Calculated properties

Task: estimate the LAK result for NbW2Al [Fm-3m].
Answer: volume 16.6 Å³/atom

Q: What does rVV10 give for Ni2FeClBr5 [P3m1]?
A: The volume is 23.5 Å³/atom.

Q: What does MACE-MPA-0 (machine-learned potential) give for FePt2Ni [P4/mmm]?
A: The volume is 13.8 Å³/atom.

Q: What does GGA-PBEsol give for ErV [P-6m2]?
A: The volume is 18.8 Å³/atom.

Q: What does PET-OMat-S (machine-learned potential) give for Ti3VO6 [Pm] (remark: doubtful: it relaxed to a cell whose proportions differ from the given one's by over 8%)?
A: The volume is 11.5 Å³/atom.

Q: What does GGA-PBE give for SrCaSn2O6 [P4/mmm]?
A: The volume is 13.9 Å³/atom.

Q: What does GGA-PBEsol give for SrPbTi2O6 [I-42m]?
A: The volume is 11.9 Å³/atom.

Task: estimate the PET-MAD-S 1.6 (machine-learned potential) result for Al3PSb2 [I-4m2].
Answer: volume 26.3 Å³/atom

Task: estimate the PET-MAD-S 1.6 (machine-learned potential) result for Nb3WO8 [Immm] (at 10 GPa).
Answer: volume 11.1 Å³/atom

Task: estimate the PET-MAD-S 1.6 (machine-learned potential) result for WIrO6 [P4/mmm] (-0.5% biaxial strain in the (100) plane).
Answer: volume 13.4 Å³/atom

When PtSi (Pnma) is measured, the volume is 14.79 Å³/atom (diffraction).
Task: estimate the GGA-PBEsol result for MnP-type platinum monosilicide.
Answer: volume 14.9 Å³/atom

Task: estimate the PET-OMAD-S (machine-learned potential) result for MgCdTe2 [P3m1].
Answer: volume 33.8 Å³/atom

Task: estimate the PET-OMat-S (machine-learned potential) result for TiWCu2 [P4/mmm].
Answer: volume 14.1 Å³/atom

As measured, unstrained SnSe2 (P-3m1) has a volume of 25.74 Å³/atom (diffraction).
Q: What does LDA+SOC give for CdI2-type stannic selenide (+1% biaxial strain in the (0001) plane)?
A: The volume is 24.8 Å³/atom.

Task: estimate the CHGNet 0.3.0 (machine-learned potential) result for Co4GeSi [P-6m2].
Answer: volume 11.1 Å³/atom

Task: estimate the BLYP+D3 result for K2Au2I3Cl3 [Fmm2].
Answer: volume 37.2 Å³/atom

Task: estimate the MACE-MPA-0 (machine-learned potential) result for Fe6ZnGa [P2/m].
Answer: volume 12.4 Å³/atom

In the lab, unstrained Mg2SiO4 (Fd-3m) shows a volume of 9.36 Å³/atom (diffraction).
Task: estimate the PBEsol+D3(BJ) result for Mg2SiO4 [Fd-3m] (-2.4% uniaxial strain along [110]).
Answer: volume 9.2 Å³/atom

Task: estimate the PBE+D4 result for Ga4Al3PAs6 [R3m] (at 1.5 GPa).
Answer: volume 22.1 Å³/atom

Task: estimate the GGA-PBEsol result for Ti3VO8 [Cmmm].
Answer: volume 10.2 Å³/atom

Q: What does PET-MAD-S 1.6 (machine-learned potential) give for HfZr3Mo2N6 [P-3m1] (+1% biaxial strain in the (11-20) plane)?
A: The volume is 11.8 Å³/atom.

Task: estimate the PET-MAD-S 1.6 (machine-learned potential) result for KHgCl3 [Pm-3m].
Answer: volume 29.2 Å³/atom

Q: What does MACE-MPA-0 (machine-learned potential) give for Sr2BiNbO6 [I4/m]?
A: The volume is 15.4 Å³/atom.

Q: What does rev-vdW-DF2 give for Mo2SeTe3 [P3m1] (+1.5% uniaxial strain along [11-20])?
A: The volume is 24.3 Å³/atom.

Q: What does CHGNet 0.3.0 (machine-learned potential) give for SiGe [P21/m] (-2.4% biaxial strain in the (001) plane)?
A: The volume is 21.7 Å³/atom.

In the lab, AgCrS2 (R3m) shows a volume of 18.11 Å³/atom (diffraction).
Q: What does PET-OMat-S (machine-learned potential) give for AgCrS2 [R3m]?
A: The volume is 18.5 Å³/atom.

In the lab, Na (Im-3m) shows a volume of 37.71 Å³/atom (5 K, diffraction).
Q: What does PBE+D3(BJ) give for bcc elemental sodium?
A: The volume is 34.1 Å³/atom.

In experiments on Cs2SnCl6 (Fm-3m), the volume is 30.77 Å³/atom (diffraction).
Q: What does MACE-MPA-0+D3(BJ) (machine-learned potential) give for cesium chlorostannate [Fm-3m]?
A: The volume is 31.2 Å³/atom.

Q: What does GGA-PBEsol give for GeSi7 [R3m]?
A: The volume is 20.4 Å³/atom.

Experiment gives HfNi2 (Fd-3m) a volume of 13.72 Å³/atom (diffraction).
Q: What does GGA-PBEsol give for C15 HfNi2?
A: The volume is 13.3 Å³/atom.

Task: estimate the PBE+U result for GdWO4Br [P-1].
Answer: volume 19.3 Å³/atom

Task: estimate the PET-OMAD-S (machine-learned potential) result for Ti2CdSi [P4/mmm].
Answer: volume 15.9 Å³/atom